{"formula": "V4Pd3", "sg": "P6/mmm", "xc": "MACE-MPA-0 (machine-learned potential)", "single-crystal elastic constant C44 [GPa]": 47.84, "highest Gamma-point phonon wavenumber of the calculated cell [cm^-1]": 328.7, "νH": 0.303, "polycrystalline longitudinal elastic wave velocity vl [km s⁻¹]": 5.676, "polycrystalline transverse sound velocity [km s⁻¹]": 3.018, "Debye temperature ΘD from the average sound velocity [K]": 409.8}
{"formula": "rhombohedral LuLiSe₂", "sg": "R-3m", "xc": "HISS", "single-crystal elastic constant C44 [GPa]": 20.63, "νH": 0.239, "polycrystalline longitudinal elastic wave velocity vl [km s⁻¹]": 3.692, "polycrystalline transverse sound velocity [km s⁻¹]": 2.163, "Debye temperature ΘD from the average sound velocity [K]": 254.1}
{"formula": "tetragonal Bi₂Sc₂Sr₂S", "sg": "I4/mmm", "xc": "PET-MAD-S 1.6 (machine-learned potential)", "single-crystal elastic constant C44 [GPa]": 20.51, "νH": 0.249, "polycrystalline longitudinal elastic wave velocity vl [km s⁻¹]": 3.666, "polycrystalline transverse sound velocity [km s⁻¹]": 2.119, "Debye temperature ΘD from the average sound velocity [K]": 226.7}
{"formula": "alpha-InCuSe₂", "xc": "PBEsol", "single-crystal elastic constant C44 [GPa]": 32.35, "νH": 0.339, "polycrystalline longitudinal elastic wave velocity vl [km s⁻¹]": 4.018, "polycrystalline transverse sound velocity [km s⁻¹]": 1.981, "Debye temperature ΘD from the average sound velocity [K]": 229.4, "lab value": "Poisson's ratio = 0.35 (polycrystal, 295 K, from pulse-echo speeds of sound), longitudinal speed of sound = 3.77 km/s (diamond-like, literature experiment), transverse speed of sound = 2.1 km/s (diamond-like, literature experiment), Debye temperature = 222 K (limit T to 0 K)"}
{"formula": "tetragonal Mo₄WSi₃", "sg": "I4/mcm", "xc": "PET-OMat-S (machine-learned potential)", "single-crystal elastic constant C44 [GPa]": 98.76, "νH": 0.278, "polycrystalline longitudinal elastic wave velocity vl [km s⁻¹]": 6.546, "polycrystalline transverse sound velocity [km s⁻¹]": 3.632, "Debye temperature ΘD from the average sound velocity [K]": 494.2}
{"formula": "Ti4Al3", "sg": "P63/m", "xc": "PET-MAD-S 1.6 (machine-learned potential)", "single-crystal elastic constant C44 [GPa]": 60.30, "νH": 0.244, "polycrystalline longitudinal elastic wave velocity vl [km s⁻¹]": 6.744, "polycrystalline transverse sound velocity [km s⁻¹]": 3.924, "Debye temperature ΘD from the average sound velocity [K]": 510.4}
{"formula": "rhombohedral Sn₂Pd₄MgSr", "sg": "R-3m", "xc": "MACE-MPA-0 (machine-learned potential)", "single-crystal elastic constant C44 [GPa]": 23.77, "νH": 0.307, "polycrystalline longitudinal elastic wave velocity vl [km s⁻¹]": 3.427, "polycrystalline transverse sound velocity [km s⁻¹]": 1.809, "Debye temperature ΘD from the average sound velocity [K]": 219.8}
{"formula": "tetragonal NiPt₂Fe₃", "sg": "P4/mmm", "xc": "EAM (force field)", "single-crystal elastic constant C44 [GPa]": 98.12, "νH": 0.388, "polycrystalline longitudinal elastic wave velocity vl [km s⁻¹]": 3.814, "polycrystalline transverse sound velocity [km s⁻¹]": 1.630, "Debye temperature ΘD from the average sound velocity [K]": 238.4}
{"formula": "rhombohedral Cu₃Pt₅", "sg": "R-3m", "xc": "EAM (force field)", "single-crystal elastic constant C44 [GPa]": 54.47, "νH": 0.374}
{"formula": "tetragonal AgNiCo₂", "sg": "I4/mmm", "xc": "PET-OMat-S (machine-learned potential)", "single-crystal elastic constant C44 [GPa]": 75.56, "νH": 0.355}
{"formula": "rhombohedral PbZrCa₂O₆", "sg": "R3", "xc": "SevenNet-l3i5 (machine-learned potential)", "single-crystal elastic constant C44 [GPa]": 54.34, "νH": 0.307, "polycrystalline longitudinal elastic wave velocity vl [km s⁻¹]": 5.916, "polycrystalline transverse sound velocity [km s⁻¹]": 3.120, "Debye temperature ΘD from the average sound velocity [K]": 429.1}
{"formula": "hexagonal GaPt₂Mg₄Ge", "sg": "P-6m2", "xc": "SevenNet-0 (machine-learned potential)", "single-crystal elastic constant C44 [GPa]": 25.54, "νH": 0.372, "polycrystalline longitudinal elastic wave velocity vl [km s⁻¹]": 4.178, "polycrystalline transverse sound velocity [km s⁻¹]": 1.888, "Debye temperature ΘD from the average sound velocity [K]": 241.6}